DFT results

In experiments on CdO (Fm-3m) at ambient pressure, the volume is 12.94 Å³/atom (diffraction). With r²SCAN, we obtain for CdO (Fm-3m) (at 6 gigapascals) a V/N of 12.6 Å³/atom.

With PBEsol+D3, we obtain for NaCl-type NaH a hole eff. mass (directional harmonic avg.) of 1.380 m_0.

With GGA-PBEsol, we obtain for Ni3Ti2S2 (R-3m) a V/N of 13.0 Å³/atom.

Calculations on D022-TiGa3 (+1% (001) biaxial strain) with SevenNet-l3i5 (machine-learned potential) yield a ΔE vs. the undeformed cell of 1.882 meV per atom and a mean in-plane stress (negative in compression) of 1.866 GPa.

Calculations on RhCuAl2 (P4/mmm) with PET-OMat-S (machine-learned potential) yield a VRH shear modulus G of 54.13 GPa, an E_VRH of 144.6 GPa, a stiffness matrix element C11 of 177.8 GPa, a stiffness matrix element C12 of 128.1 GPa, a stiffness matrix element C13 of 133.2 GPa and a stiffness matrix element C33 of 176.5 GPa.

Calculations on Cu3AgO2 (R-3m) with GGA-PBEsol yield a VRH shear modulus G of 10.69 GPa, an E_VRH of 30.83 GPa, a largest normal-mode wavenumber at the simulation cell's Brillouin-zone center of 629.1 1/cm, an isotropic Poisson ratio (VRH) of 0.442, a vL (polycrystal) of 3.939 km/s and a polycrystalline transverse sound velocity of 1.268 km/s.

With BLYP, we obtain for half-Heusler TiNiSi (at 10 gigapascals) a calculated energy gap of 0.93 eV.

Experiment gives unstrained SiC (3C, F-43m) a band gap of 2.39 eV (298 K). With GFN1-xTB (tight binding), we obtain for 3C-SiC (F-43m) (uniaxial strain ∥ [110]: -2%) a calculated energy gap of 1.81 eV.